Formula  Space group  System  Theory  Remark  Result  lab value
Zr4VC5  R-3m  +1.5% biaxial strain in the (0001) plane  PBEsol  -  atomic volume 12.2 Å^3/atom  -
beta-molybdenum monoboride  Cmcm, no. 63  -  PET-MAD-S 1.6 (machine-learned potential)  -  atomic volume 10.3 Å^3/atom  MoB (I41/amd): volume 10.23 Å³/atom (diffraction)
MoSeTe  P-6m2  -  PET-OMat-S+D3(BJ) (machine-learned potential)  -  elastic stiffness coefficient c<sub>44</sub> 21.52 GPa; Poisson's ratio from the Hill-averaged bulk and shear moduli 0.240  -
VNaO<sub>2</sub>S  P4/mmm, no. 123  lattice parameters set to NaTaO<sub>2</sub>S values  PBEsol  doubtful  average DOS within approximately ±0.2 eV of the Fermi level 0.162 states/eV per atom  -
NiBa<sub>2</sub>O<sub>3</sub>F  P4/nmm, no. 129  -  PBE+U  -  E<sub>f</sub> -2.57 eV/atom  -
CoCuIn3  P3m1  -  PBEsol  -  average DOS within approximately ±0.2 eV of the Fermi level 0.416 states/eV per atom  -
GeSiO<sub>4</sub>  Cmmm, no. 65  -  MACE-MPA-0+D3(BJ) (machine-learned potential)  -  min. optical phonon freq. at Γ (imag. as negative) 187.1 cm^-1  -
IrTi<sub>3</sub>Si<sub>4</sub>  Pm, no. 6  ε_[001] = -1%, uniaxial  LDA  -  atomic volume 13.8 Å^3/atom  -
HfSSe  P3m1, no. 156  -  PBE+D3(BJ)  -  elastic stiffness coefficient c<sub>33</sub> 44.92 GPa; elastic stiffness coefficient c<sub>44</sub> 13.14 GPa  -
VFe2Be  Fm-3m  on the lattice of VFe2Al  PBEsol  -  magnetic moment 0.23 μB/atom  -
WTiO<sub>5</sub>  I4mm, no. 107  9 GPa  rev-vdW-DF2+U  -  computed direct gap E<sub>g</sub>,dir 1.036 eV  -
Cd₃SSeTe  P3m1, no. 156  -  PW91  -  elastic stiffness coefficient c<sub>44</sub> 12.62 GPa; Poisson's ratio from the Hill-averaged bulk and shear moduli 0.371; longitudinal acoustic velocity (polycrystalline average) 3.501 km s⁻¹; transverse sound velocity v<sub>t</sub> of the polycrystalline aggregate 1.587 km s⁻¹; Debye temperature derived from elastic moduli 170.3 K  -
Ni<sub>2</sub>SrAs<sub>2</sub>  I4/mmm, no. 139  -  r2SCAN  -  average DOS within approximately ±0.2 eV of the Fermi level 0.607 states/eV per atom  -
Al<sub>2</sub>GaN<sub>3</sub>  I-4m2, no. 119  -  revPBE  -  atomic volume 11.3 Å^3/atom  -
c-boron phosphide  -  -  WC  -  atomic volume 11.6 Å^3/atom  volume 11.77 Å³/atom (diffraction)
InAuCs<sub>2</sub>Br<sub>6</sub>  Pmn2<sub>1</sub>, no. 31  -  PBE  -  directionally averaged hole effective mass (harmonic mean) 1.689 mₑ  -
Sn2AlTaO6  P4/mmm  -  rSCAN  -  directionally averaged hole effective mass (harmonic mean) 0.382 mₑ  -
Zr<sub>2</sub>S<sub>3</sub>Se  -  nanosheet, +1.6% in-plane biaxial strain  PBEsol  -  computed energy gap 0.96 eV  -
Pb<sub>5</sub>STe<sub>4</sub>  I4/mmm, no. 139  biaxially strained by +2% in the (001) plane  PBEsol  -  effective mass of electrons 0.17 mₑ  -
Mn<sub>3</sub>BPO<sub>7</sub>  Cm, no. 8  -  r2SCAN  -  maximum spin magnetic moment on a single atom 4.570 μB  -
Al<sub>2</sub>CuNi  P4/mmm, no. 123  biaxially strained by +3.6% in the (001) plane  PBEsol  doubtful  average of the two in-plane principal stresses (tension taken as positive) 4.827 GPa  -
VNb<sub>4</sub>C<sub>5</sub>  R-3m, no. 166  -  PET-OMAD-S (machine-learned potential)  -  E<sub>f</sub> -0.58 eV/atom  -
ScGaNAs  P3m1, no. 156  -  PET-MAD-S 1.6 (machine-learned potential)  -  E<sub>f</sub> -1.05 eV/atom  -
AgCuRu  I4mm, no. 107  -  PET-OMAD-S (machine-learned potential)  -  min. optical phonon freq. at Γ (imag. as negative) 110.4 cm^-1  -